Simulation summary

At the DFT-HSE06 level, Sn<sub>2</sub>Pb<sub>13</sub>Si (P3m1, trigonal) shows a mean density of states in a window of roughly ±0.4 eV centred on E<sub>F</sub> of 0.220 states/eV per atom.
According to DFT-HSE06, Pb4Ge7C5 (Pm) (on the lattice of Sn4Ge7C5) has a mean density of states in a window of roughly ±0.4 eV centred on E<sub>F</sub> of 0.197 states/eV per atom.
At the DFT-PBEsol level, Ti<sub>3</sub>Se<sub>4</sub> (P6<sub>3</sub>/m, hexagonal) shows a mean density of states in a window of roughly ±0.4 eV centred on E<sub>F</sub> of 0.563 states/eV per atom.
At the DFT (LDA) level, Ta<sub>2</sub>WFe (P4/mmm, tetragonal) (opposite spins on successive (001) layers) shows a mean density of states in a window of roughly ±0.4 eV centred on E<sub>F</sub> of 0.779 states/eV per atom, a maximum spin magnetic moment on a single atom of 0.531 μ_B and a total energy with respect to the ferromagnetically initialised solution of 1.15 meV per Fe atom.
At the DFT-HSE06 level, NbMn2Ga (Fm-3m) (spins alternating (110) planes) shows a mean density of states in a window of roughly ±0.4 eV centred on E<sub>F</sub> of 0.374 states/eV per atom, a maximum spin magnetic moment on a single atom of 3.886 μ_B and a total energy relative to the ferromagnetically initialized calculation of 284.9 meV per Mn atom.
According to DFT-PBEsol, Ca2RuO4 (Cmce) (at 8 GPa) has a mean density of states in a window of roughly ±0.4 eV centred on E<sub>F</sub> of 0.407 states/eV per atom, a spin polarization near E<sub>F</sub> of -7.58 % and a maximum spin magnetic moment on a single atom of 0.702 μ_B. In the lab, Ca2RuO4 (S-Pbca (insulating)) at ambient pressure shows an ordered moment of 1.3 μB (for Ru, neutron powder diffraction).
According to DFT-PBEsol, Sn<sub>3</sub>Sb<sub>2</sub>Se<sub>6</sub> (P-31m, trigonal) has a mean density of states in a window of roughly ±0.4 eV centred on E<sub>F</sub> of 0.181 states/eV per atom.
At the DFT-HSE06 level, SnAl2GeP4 (Fmm2) shows a mean density of states in a window of roughly ±0.4 eV centred on E<sub>F</sub> of 0.138 states/eV per atom.